{"formula": "PbS", "sg": "P2_1/m", "xc": "optB86b-vdW", "V/N [Å^3/atom]": 29.1, "observed": "PbS (Fm-3m): volume = 26.06 Å³/atom (250 K, diffraction)"}
{"formula": "Lu2WMo", "sg": "P4mm", "xc": "PET-OMat-S (machine-learned potential)", "min. optical phonon freq. at Γ (imag. as negative) [1/cm]": 55.93}